| compound | symmetry | functional | cell volume per atom [Å^3/atom] | experiment |
|---|---|---|---|---|
| orthorhombic ZnRe₂N₄ | Imm2, orthorhombic | DFT (r2SCAN) | 12 | - |
| orthorhombic La₄Nb₆O₁₉ | I222, orthorhombic | DFT (r2SCAN) | 13 | - |
| CsTa26Nb4S4 | I4/mmm | DFT (r2SCAN) | 19 | - |
| tetragonal InSbO₄ | I4₁md, tetragonal | r²SCAN+rVV10 | 12 | - |
| rhombohedral TlAlO₂ | R-3m, rhombohedral | DFT (r2SCAN) | 13 | - |
| cubic Ni₃V₂O₈ | P4₃32, cubic | r²SCAN+U | 11 | Ni3V2O8 (Cmce): volume 10.65 Å³/atom (diffraction) |
| hexagonal Zr₄SbN₃ | P6₃/mmc, hexagonal | DFT (r2SCAN) | 15 | - |
| tetragonal BeB₂C₂ | P-42₁m, tetragonal | DFT (r2SCAN) | 6 | - |
| orthorhombic Be₂In₃Al₂Si₂N₉ | Pna2₁, orthorhombic | DFT (r2SCAN) | 11 | - |
| monoclinic K₈Sc₉Zr₁₈O₁₈N₁₈ | Cm, monoclinic | DFT (r2SCAN) | 13 | - |
| BaPd3Al2 | P6/mmm | DFT (r2SCAN) | 19 | - |
| Lu₂Os₂O₇ pyrochlore | - | DFT (r2SCAN) | 12 | - |
| trigonal TaMoSi₂N₅ | P3m1, trigonal | DFT (r2SCAN) | 11 | - |
| tetragonal KBaNiUO₆ | P4/nmm, tetragonal | DFT (r2SCAN) | 14 | - |
| tetragonal ordered Mg₀.₈₇₅Cd₀.₁₂₅O | P4/mmm, tetragonal | hybrid DFT (HSE06) | 10 | - |
| Ba3Bi3O8 | P-1 | r²SCAN+U | 18 | - |
| monoclinic Tl₁₁CuPa₄F₃₂ | Cm, monoclinic | PBE0 | 20 | - |
| orthorhombic NbRuAs | Pnma, orthorhombic | DFT (r2SCAN) | 15 | - |
| Li2FeTiO4 | Imma | r²SCAN+U | 9 | - |
| hexagonal Mo₅N₃ | P6₃/mmc, hexagonal | DFT (r2SCAN) | 11 | - |
| tetragonal TaNi₂Pd | P4/nmm, tetragonal | DFT (r2SCAN) | 13 | - |
| Cs2ZnGeS4 | C2 | DFT (r2SCAN) | 31 | - |
| tetragonal Pd₁₅ZnBi₄ | P4/mmm, tetragonal | DFT (r2SCAN) | 17 | - |
| trigonal Er₆MgGe₂S₁₄ | P3, trigonal | DFT (r2SCAN) | 21 | - |
| monoclinic ZrMo₂O₈ | C2/c, monoclinic | hybrid DFT (HSE06) | 13 | volume 13.00 Å³/atom (diffraction) |
| half-Heusler ZrIrAs | - | DFT (r2SCAN) | 19 | - |
| orthorhombic ScClF₂ | Cmcm, orthorhombic | HSE06+D3 | 17 | - |
| hexagonal Hf₄PbB₇ | P-6m2, hexagonal | DFT (r2SCAN) | 12 | - |
| hexagonal V₂CP₂ | P6₃/mmc, hexagonal | DFT (PBEsol) | 12 | - |
| Pd11Ag24Po | Cm | DFT (r2SCAN) | 17 | - |
| tetragonal CaCu₄Zn₅In₂ | P4/mbm, tetragonal | DFT (r2SCAN) | 16 | - |
| TiNb2S6 | P-3m1 | DFT (LDA) | 17 | - |